PET-MAD, by classical dynamics predicts that Na2SnTeO6 (space group P6322) (element: Na, temperature: 600, vacancies: 2) has a log10 of Na's tracer diffusion coefficient (or its upper limit) at 600 K with 2% of its sites empty, in dynamics under a universal potential of -5.94 cm²/s, a log10 of Na's ionic conductivity (or its upper limit) at 600 K with 2% of its sites empty, in dynamics under a universal potential of -0.94 S/cm and an activation energy of Na's diffusion with 2% of its sites empty, in dynamics under a universal potential of 0.14 eV.
r2SCAN+rVV10 predicts that Cu₄Cs₂O₃ (space group C2/m, monoclinic) has a volume of 22.6 Å³/atom.
r2SCAN+rVV10 gives Pt₃Zr₂Na (space group Cmcm, orthorhombic) (non-spin-polarized) a density of 11.21 g/cm³, a cohesive energy of 6.07 eV/atom and a states at Fermi level of 0.379 per eV per atom.
r2SCAN+rVV10 gives TlLi₂Cl₃(011) (space group Immm, orthorhombic) a surface energy of 0.27 J/m2.
r2SCAN meta-GGA predicts that Cu₂USi₂ (space group I4/mmm, tetragonal) has a computed band gap of 0.00 eV. As measured, it has a band gap of 0 eV (a metal, no gap).
r2SCAN+rVV10 predicts that GaMo₃B₃ (space group Cmcm, orthorhombic) has a net moment of 0.00 μB/atom.
r2SCAN meta-GGA gives an interstitial H atom (Hᵢ) in Al₉Fe₂Ba (space group P6/mmm, hexagonal) a binding energy of one added H atom of 0.30 eV, a volume that one added H atom takes up of 1.8 Å³ and a change of the cell's net moment with one H atom added of 0.00 μB.
r2SCAN meta-GGA gives Ga₂BeSe₄ (space group I-4, tetragonal) an energy of formation of -0.78 eV/atom.